Simulation summary

Calculations on Zr2AuAg [Pmmm] with HISS+SOC (remark: doubtful: it relaxed to a cell whose proportions differ from the given one's by over 8%) yield a density of states within about 0.2 eV of the Fermi level of 0.607 states/eV per atom and a mean Fermi velocity of 6.553 10⁵ m/s.
Calculations on Sc₂S₂Se [Immm] (+1% uniaxial strain along [001]) with DFT (PBEsol) yield an energy relative to the unstrained cell of 0.367 meV/atom and a uniaxial stress, positive in tension of 0.643 GPa.
With DFT (PBEsol), we obtain for AgLi₂AsS₄ [I4̄2m] (+3% biaxial strain in the (100) plane) (remark: without LO-TO splitting) a highest zone-center phonon frequency of 384 cm-1.
Calculations on GeSi₅ [Imm2] with DFT (PBEsol) (remark: without LO-TO splitting) yield a highest zone-center phonon frequency of 499 cm-1.
Measurements on unstrained GaAs0.5Sb0.5 (alloy, F-43m) find a band gap of 0.81 eV. With hybrid DFT (HSE06), we obtain for Ga₂AsSb [Pmm2] (on the lattice of Al2AsSb) a computed smallest direct gap of 0.439 eV.
With DFT (r2SCAN), we obtain for TiTa₂NbC₄ (titanium tantalum niobium carbide) [Pmm2] a lattice constant a of 3.137 Å, a lattice constant b of 4.441 Å, a lattice constant c of 6.273 Å, a density of 10.46 g/cm³ and a mean distance to the nearest neighbour of 2.204 Å.
With hybrid DFT (HSE06), we obtain for K2MgGeSe2S2 [C2] (remark: doubtful: it includes the strain energy of another functional's geometry) an energy of mixing from K2MgGeSe4 and K2MgGeS4 in the I-42m structure of 4.951 meV/atom.
Calculations on Na2BaS2 [P-3m1] with WC yield a computed smallest direct gap of 2.954 eV.
Calculations on TiGeO₄ [Pmn2₁] with rev-vdW-DF2 (remark: doubtful: it includes the strain energy of another functional's geometry) yield a formation energy of -2.51 eV/atom.
With hybrid DFT (HSE06), we obtain for the Y-Ag-Zn-Al compound YAgZnAl₂ [I4mm] a bulk modulus of 85 GPa.
With DFT (r2SCAN), we obtain for BaMg₂Sb₂ (barium magnesium antimonide) [I4/mmm] an elastic constant C33 of 62.44 GPa, an elastic constant C44 of 8.79 GPa, a Poisson's ratio (Hill average) of 0.300, a longitudinal speed of sound in a polycrystal of 3.582 km/s, a transverse speed of sound in a polycrystal of 1.914 km/s and an elastic Debye temperature of 202.7 K.
Experimentally, LaSF (P4/nmm) has a band gap of 2.71 eV (powder, diffuse reflectance). With hybrid DFT (HSE06), we obtain for lanthanum fluoride sulfide (LaSF) [P6̄m2] a computed band gap of 2.50 eV.
Calculations on Na2ZrCl6 [R-3] with r2SCAN+D3(BJ) yield a hole mass (harmonic mean over directions) of 1.281 m_e.
With DFT (r2SCAN), we obtain for the Sr-Cd-Ag-Sn compound SrCdAgSn₂ [I4̄m2] a density of states within about 0.2 eV of the Fermi level of 0.211 states/eV per atom, a Drude plasma energy (mean over directions) of 4.298 eV, a Drude plasma energy (in the basal plane) of 4.541 eV, a Drude plasma energy (along c) of 3.767 eV, a resistivity times mean free path, ρλ (mean over directions) of 25.62 10⁻¹⁶ Ω m² and a resistivity times mean free path, ρλ (in the basal plane) of 23.50 10⁻¹⁶ Ω m².
With SevenNet-l3i5 (machine-learned potential), we obtain for Cd₂Hg₃Te₅ (cadmium mercury telluride) [R3m] (-3% biaxial strain in the (0001) plane, other dimensions held) an energy relative to the unstrained cell of 17.43 meV/atom and a mean in-plane stress, positive in tension of -2.685 GPa.
With mBEEF, we obtain for the Zr-Fe-In compound Zr₂FeIn [P4/mmm] (remark: doubtful: it relaxed to a cell whose proportions differ from the given one's by over 8%) a density of states within about 0.2 eV of the Fermi level of 0.479 states/eV per atom, a mean Fermi velocity of 3.656 10⁵ m/s, a spin polarisation near the Fermi level of 22.44 % and a largest spin moment on one atom of 1.949 μB.
Calculations on PdPtSi₂ (palladium platinum silicide) [Pmn2₁] (on the lattice of CoPtSi2) with DFT (r2SCAN) yield an electron-phonon coupling constant λ of 0.316 and an electrons' mean free path at 300 K of 11.58 nm.
Calculations on RbNaTe (rubidium sodium telluride) [P4/nmm] with hybrid DFT (HSE06) yield a lattice constant a of 5.179 Å, a lattice constant c of 8.413 Å, a density of 3.475 g/cm³ and a mean distance to the nearest neighbour of 3.338 Å.
With hybrid DFT (HSE06), we obtain for the W-Ru-Cu compound WRu₃Cu₂ [P4/mmm] a formation energy of 0.39 eV/atom.
Calculations on ScInN₂ (scandium indium nitride) [I4₁/amd] (at 10 GPa) with DFT (r2SCAN) yield a change in volume of -4.479 %.
Calculations on the Sr-Ru-Ir compound Sr₈RuIr₃ [Pm3̄m] with DFT (r2SCAN) yield a density of states within about 0.4 eV of the Fermi level of 0.724 states/eV per atom.
With PET-MAD-S 1.6 (machine-learned potential), we obtain for Cd₅HgTe₆ (cadmium mercury telluride) [P3m1] a shear modulus (Hill average) of 13.51 GPa, a Young's modulus (Hill average) of 36.27 GPa, an elastic constant C11 of 57.74 GPa, an elastic constant C12 of 30.99 GPa, an elastic constant C13 of 25.13 GPa and an elastic constant C33 of 66.59 GPa.
With DFT (PBEsol), we obtain for TlGaCl5F [P1] a formation energy of -1.07 eV/atom.
With hybrid DFT (HSE06), we obtain for AcInSe₂ (actinium indium selenide) [P2₁/m] (on the lattice of AcInTe2) a computed smallest direct gap of 2.061 eV.